Task: estimate the GGA-PBE result for the (11-20) surface of Tl2CO [P3m1] (7.7 Å film).
Answer: electron affinity 5.0 eV

Task: estimate the rev-vdW-DF2 result for a sheet of PtPdSe2S2 [Pc] (2 layers).
Answer: electron affinity 4.3 eV

Task: estimate the PBE0@PBE result for the (010) surface of Sr2HfO4 [Pbam] (10.3 Å film).
Answer: electron affinity 0.9 eV

Q: What does GGA-PBEsol give for the (11-20) surface plane of wurtzite mercury selenide (4.3 Å film)?
A: The electron affinity is 4.0 eV.

Task: estimate the LDA result for the (001) surface of MgTe [Fm-3m] (14.9 Å film).
Answer: electron affinity 4.8 eV

Q: What does LDA give for the (100) surface of In3P2Sb [I-4m2] (4.3 Å film)?
A: The electron affinity is 4.0 eV.

Task: estimate the SCAN result for the (100) surface plane of β-lithium gallate (8.1 Å film).
Answer: electron affinity 3.6 eV

Q: What does GGA-PBE give for a (100)-cut slab of AlGaO3 (about 12 Å thick (on the ordered crystal's own axes), with Sc for the outermost Al)?
A: The electron affinity is 3.2 eV.

Task: estimate the HSE06@PBE result for the (10-10) surface plane of lithium thiogallate (LiGaS2) [P-3m1] (15.3 Å film).
Answer: electron affinity 4.6 eV

Task: estimate the HSE result for the (100) surface of α-CdSO4 [Pmn21] (9.9 Å film).
Answer: electron affinity 4.3 eV

Task: estimate the LDA result for the (11-20) surface of PbCdSSe [R3m] (8.1 Å film).
Answer: electron affinity 3.7 eV

Q: What does PBE+D3(BJ) give for a freestanding sheet of BiSbTe3 [Cm] (1 layer) (remark: doubtful)?
A: The electron affinity is 3.8 eV.

Q: What does HSE give for the (101) surface plane of α-tellurium dioxide (8.1 Å film)?
A: The electron affinity is 3.4 eV.

Task: estimate the HSEsol result for a freestanding sheet of BiSb3S4Te2 (remark: doubtful).
Answer: electron affinity 4.9 eV

Q: What does LDA give for a freestanding sheet of β-lead(II) oxide [Pbcm] (2 layers)?
A: The electron affinity is 2.7 eV.

Q: What does LAK give for the (110) surface plane of B2 rubidium chloride (11.0 Å film)?
A: The electron affinity is 0.7 eV.
Experimentally, RbCl (Fm-3m) has an electron affinity of 0.5 eV (film, photoelectric yield with synchrotron radiation).

Q: What does LDA give for the (010) surface plane of ordered Sc0.25Al0.75N [Cm] (8.1 Å film)?
A: The electron affinity is 2.7 eV.

Q: What does PBE+D3(BJ) give for a freestanding sheet of rhombohedral antimony telluride (2 layers)?
A: The electron affinity is 4.3 eV.

Q: What does GGA-PBE give for the (110) surface of ZrPtSi [F-43m] (10.7 Å film)?
A: The electron affinity is 3.7 eV.

Q: What does vdW-DF-C09 give for the (100) surface plane of ordered PbS0.8Se0.2 [I4/mmm] (8.3 Å film)?
A: The electron affinity is 3.5 eV.

Q: What does rev-vdW-DF2 give for a sheet of B2CSe [R3m] (1 layer) (remark: doubtful)?
A: The electron affinity is 3.4 eV.

Q: What does HSE give for the (11-20) surface plane of lonsdaleite germanium (4.0 Å film, hydrogen-capped)?
A: The electron affinity is 2.4 eV.

Q: What does r²SCAN give for the (010) surface plane of marcasite-type ruthenium diarsenide [Pnnm] (6.2 Å film)?
A: The electron affinity is 4.8 eV.

Q: What does HSE06@PBE give for the (010) surface plane of ordered Ga0.75Al0.25As [Cm] (4.1 Å film)?
A: The electron affinity is 3.4 eV.